First-principles data

compound; symmetry; case; functional; remark; result; lab value
tetragonal LaSnO; No. 129; (102) surface plane; r²SCAN+rVV10; -; surface energy 0.9 J/m²; -
trigonal Dy2GeBr2; No. 164; -; r²SCAN+rVV10; -; formation energy -1.7 eV per atom; -
NaInSi2O6; C2/c; -; DFT (r2SCAN); -; calculated band gap 4.5 eV; -
cubic rubidium telluride; -; -; HSEsol; -; "calculated least direct gap 2.90 eV; calculated band gap with spin-orbit coupling 2.45 eV; density 3.31 g/cm³; energy above competing phases -162 meV/atom"; Rb2Te (phase not stated): band gap = 3.3 eV, density = 3.62 g/cm³ (pycnometric)
hexagonal TbNi6Ge4; No. 187; -; r²SCAN, harmonic; -; "lowest optical phonon at Γ (negative if imaginary) by r2SCAN 77 cm⁻¹; highest phonon at Γ without the LO shift by r2SCAN 280 cm⁻¹; lowest phonon among the waves that double the cell (negative if imaginary) by r2SCAN 58 cm⁻¹; most imaginary phonon (negative, or 0 if there is none) by r2SCAN 0 cm⁻¹; top of the phonon spectrum by r2SCAN 303 cm⁻¹; mean phonon frequency by r2SCAN 178 cm⁻¹"; -
orthorhombic LiSc2O3; No. 65; -; DFT (r2SCAN); -; "density 3.94 g/cm³; energy above competing phases 26 meV/atom; cohesive energy 6.24 eV/atom; states at Fermi level 0.21 per eV per atom"; -
rhombohedral Mn3FeSi4; No. 146; double counting: fixed, bands: r2scan, kelvin: 600; r²SCAN+DMFT at 600 K with a fixed double counting; -; electrons' thermal conductivity at 600 K by DMFT 7.19 W/(m K); -
tetragonal barium calcium tungstate; No. 87; -; Boltzmann equation in r²SCAN; -; "share of the lattice thermal conductivity that is tunnelling between modes at 300 K by the Boltzmann equation in r2SCAN 24.59 %; ratio of the best direction's lattice thermal conductivity to the worst's at 300 K by the Boltzmann equation in r2SCAN 1.04; lattice thermal conductivity in its worst direction at 300 K by the Boltzmann equation in r2SCAN 1.36 W/(m K); mean width of the phonons, as a share of their frequency, at 300 K by the Boltzmann equation in r2SCAN 5.56 %; mean lattice thermal conductivity in r2SCAN at 300 K 1.38 W/(m K)"; -
chalcopyrite BeSnP2; -; -; DFT (r2SCAN); -; "lattice thermal conductivity along a at 300 K by the Boltzmann equation in r2SCAN 36.96 W/(m K); lattice thermal conductivity along b at 300 K by the Boltzmann equation in r2SCAN 36.96 W/(m K); lattice thermal conductivity along c at 300 K by the Boltzmann equation in r2SCAN 33.05 W/(m K); free path beyond which half of the heat is carried at 300 K by the Boltzmann equation in r2SCAN 431.2 nm; mean lattice thermal conductivity with one isotope of each element at 300 K by the Boltzmann equation in r2SCAN 42.21 W/(m K); share of the heat-carrying phonons' scattering that is by four-phonon collisions at 300 K by the Boltzmann equation in r2SCAN 6.6 %"; -
Sr2AlNbO6; Fm-3m; -; r²SCANh; -; formation energy -3.3 eV per atom; -
Ca2V3O8; C2/m; temperature: 300; Boltzmann equation in PET-OMat, on a structure that the potential relaxed and DFT didn't; without scattering by spins; "mean lattice thermal conductivity at 300 K by the Boltzmann equation in a learned potential 5.68 W/(m K); lattice thermal conductivity in its best direction at 300 K by the Boltzmann equation in a learned potential 6.77 W/(m K); lattice thermal conductivity in its worst direction at 300 K by the Boltzmann equation in a learned potential 4.72 W/(m K); ratio of the best direction's lattice thermal conductivity to the worst's at 300 K by the Boltzmann equation in a learned potential 1.43; mean lattice thermal conductivity with one isotope of each element at 300 K by the Boltzmann equation in a learned potential 5.69 W/(m K); lattice thermal conductivity along a at 300 K by the Boltzmann equation in a learned potential 4.94 W/(m K)"; -
Sr2Ca(PO4)2; R-3m; -; hybrid DFT (HSE06); -; formation energy -3.0 eV per atom; -
wurtzite BeO; P63mc; -; HSEsol; -; volume 7 Å³ per atom; volume = 6.90 Å³/atom (diffraction)
tetragonal La5InTe4; No. 87; gap: HSE06, wavelength: 365, period: 100, width: 30, height: 150; PBEsol, with independent particles; -; "film's refractive index n at 365 nm 2.82; film's extinction coefficient k at 365 nm 1.42"; -
orthorhombic TlSrCl3; No. 63; -; rev-vdW-DF2; -; volume 31 Å³ per atom; -
orthorhombic NiRh2; No. 71; (001) surface plane; DFT (r2SCAN); -; surface energy 2.4 J/m²; -